Simulation summary

orthorhombic Zr2HfN4 (Cmcm, No. 63); r2SCAN meta-GGA; mean atomic volume 12.1 Å^3/atom
alpha-SnSe (Pnma, No. 62); vdW-DF3-opt2; mean atomic volume 27.0 Å^3/atom; vs expt.: SnSe (Fm-3m): volume 27.27 Å³/atom (diffraction)
AgMg3Se4 (Pm-3m); r2SCAN+rVV10; mean atomic volume 20.3 Å^3/atom
cubic GaAu3Li (P213, No. 198); r2SCAN meta-GGA; mean atomic volume 16.6 Å^3/atom
monoclinic AlScMgO4 (P21/m, No. 11); r2SCAN meta-GGA; mean atomic volume 10.8 Å^3/atom
orthorhombic SnAl8O14 (Pmc21, No. 26); r2SCAN meta-GGA; mean atomic volume 12.0 Å^3/atom
Sc11Ga20TcO48 (P1); r2SCAN meta-GGA; mean atomic volume 10.7 Å^3/atom
monoclinic VTaC (P2/m, No. 10); r2SCAN meta-GGA; mean atomic volume 12.3 Å^3/atom
monoclinic ZrLa4N4 (C2/m, No. 12); r2SCAN meta-GGA; mean atomic volume 18.8 Å^3/atom
monoclinic PtCuCsSe5 (P21/m, No. 11); r2SCAN+rVV10; mean atomic volume 26.3 Å^3/atom
Ho3GeSi4 (P-62c); r2SCAN meta-GGA; mean atomic volume 19.8 Å^3/atom
WSiO5 (C2/c); HSE06 hybrid DFT; mean atomic volume 12.7 Å^3/atom
rhombohedral K2Sn2O3 (R-3m); r2SCAN meta-GGA; mean atomic volume 21.3 Å^3/atom; vs expt.: volume 21.28 Å³/atom (diffraction)
orthorhombic CeBaO3 (Pnma, No. 62); HSE06 hybrid DFT; mean atomic volume 16.9 Å^3/atom; vs expt.: volume 17.02 Å³/atom (298 K, diffraction)
orthorhombic Pd2LaLi (Pmmn, No. 59); r2SCAN meta-GGA; mean atomic volume 20.2 Å^3/atom
triclinic Rb2Se2O5 (P1, No. 1); r2SCAN+rVV10; mean atomic volume 19.5 Å^3/atom
triclinic RhCd16Hg15O16Se16 (P1, No. 1); r2SCAN meta-GGA; mean atomic volume 21.4 Å^3/atom
monoclinic Zr5N2 (C2/c, No. 15); r2SCAN+rVV10; mean atomic volume 17.2 Å^3/atom
cubic LiSiB (F-43m, No. 216); HSE06 hybrid DFT; mean atomic volume 10.3 Å^3/atom
Gd2SiI2 (R-3m); r2SCAN meta-GGA; mean atomic volume 34.5 Å^3/atom
monoclinic SnCdCu2SeS3 (Cm, No. 8); r2SCAN meta-GGA; mean atomic volume 22.0 Å^3/atom
Hf2Ni2Hg (Cmmm); r2SCAN meta-GGA; mean atomic volume 16.9 Å^3/atom
orthorhombic YSbSe3 (Pnma, No. 62); r2SCAN+D4; mean atomic volume 26.1 Å^3/atom
LuI3 (P63/mmc); r2SCAN+rVV10; mean atomic volume 46.8 Å^3/atom